Computed values

sodium lutetium tetrafluoride [P1] was studied in DFT-r2SCAN, where its shear modulus equals 49 GPa and its Young's modulus equals 124 GPa.
Within DFT-r2SCAN, Mo6NbS8 [R-3] is found to have a largest atomic moment of 1.20 μB, a magnetisation of 0.05 T, a size of the spin polarisation at Fermi level of 32 % and a lead of parallel spins over the best other order of 24.3 meV per magnetic atom.
Within DFT-PBE, Ni2ZnSn [Fm-3m] is found to have a formation energy of -0.18 eV/atom.
elpasolite NaCs2SbCl6 was studied in HSEsol, where its calculated band gap equals 3.81 eV.
Within DFT-r2SCAN, ThU2Sb2As3 [P4/nmm] is found to have a formation energy of -1.01 eV/atom.
Within DFT-r2SCAN, PtAc2Si3 [P6/mmm] is found to have a density of 8.56 g/cm³, an energy above competing phases of -118 meV/atom, a cohesive energy of 5.47 eV/atom and a states at Fermi level of 0.52 per eV per atom.
Within DFT-r2SCAN, BiAgO2 [P21/m] is found to have a density of 7.96 g/cm³, an energy above competing phases of 66 meV/atom and a cohesive energy of 3.51 eV/atom.
Within r2SCAN+rVV10, MoLiCl4 [P2/c] is found to have a volume of 21.5 Å³/atom.
Within r2SCAN+rVV10, Th3SbN3F3 [R3m] is found to have a net magnetic moment of 0.00 μB/atom.
Within r2SCAN+U+rVV10, MnB2O4 [I4122] is found to have a volume of 8.1 Å³/atom.
Within DFT-HSE06, SrK2P4O12 [I-4] is found to have a calculated band gap of 7.64 eV.
Ge(SO4)2 [P21/c] was studied in r2SCANh, where its calculated band gap equals 4.40 eV.
Within DFT-HSE06, CuAuI4 [P42/mcm] is found to have a calculated band gap of 1.11 eV.
NaGeCl3 [P213] was studied in DFT-HSE06, where its calculated band gap equals 4.68 eV.
Ni2Y12Lu3 [I4/mmm] was studied in DFT-r2SCAN, where its formation energy equals 0.02 eV/atom.
Within r2SCAN+U, TiRbF4 [Cmcm] is found to have a net magnetic moment of 0.00 μB/atom.
Within DFT-PBE, rhombohedral AgBiSe2 [R-3m] is found to have a formation energy of -0.26 eV/atom. In the lab, AgBiSe2 (P-3m1) shows a formation enthalpy of -94.1 kJ/mol (298 K, EMF).
FeSi-type chromium monosilicide (nonmagnetic calculation) was studied in DFT-r2SCAN, where its shear modulus equals 134 GPa and its Young's modulus equals 335 GPa. In experiments on CrSi (P213), the Young's modulus is 269.78 GPa.
Within DFT-HSE06, BiAu3K3Sb [R3m] is found to have a calculated band gap of 1.36 eV.
KCo2P2O8 [R-3] was studied in DFT-r2SCAN, where its density equals 3.45 g/cm³, its energy above competing phases equals 15 meV/atom and its cohesive energy equals 5.09 eV/atom.
Within DFT-r2SCAN, TaInI6 [R-3] is found to have a net magnetic moment of 0.00 μB/atom.
Ca2BiI [R-3m] was studied in DFT-r2SCAN, where its volume equals 36.0 Å³/atom.
NbV2Al [Fm-3m] was studied in DFT-PBEsol, where its density equals 6.22 g/cm³.
brannerite-type cadmium metavanadate was studied in r2SCAN+U, where its volume equals 11.9 Å³/atom. In the lab, it shows a volume of 12.01 Å³/atom (diffraction).